Benchmark for CsCl-type ZrRh

Volume. Calculations give 17.48 Å³/atom with hybrid DFT (HSE06), 17.48 Å³/atom with r2SCAN+rVV10, 17.22 Å³/atom with DFT-PBEsol, 17.88 Å³/atom with PET-OMat-S (machine-learned potential), 17.79 Å³/atom with optB88-vdW, 17.95 Å³/atom with PET-MAD-S 1.6 (machine-learned potential), 17.66 Å³/atom with DFT (r2SCAN), 18.06 Å³/atom with SevenNet-0 (machine-learned potential), 17.88 Å³/atom with DFT-PBE, 17.16 Å³/atom with AM05, 17.51 Å³/atom with MS2, 16.83 Å³/atom with DFT (LDA), 18.03 Å³/atom with MACE-MPA-0 (machine-learned potential) and 17.87 Å³/atom with SOGGA11. In the lab it is 17.89 Å³/atom (diffraction) and 17.24 Å³/atom (diffraction).

Lattice constant a. Calculations give 3.294 Å with DFT-PBE, 3.255 Å with DFT-PBEsol and 3.279 Å with DFT (r2SCAN). Experiment gives 3.295 Å (diffraction) and 3.255 Å (CsCl-type, high-temperature form).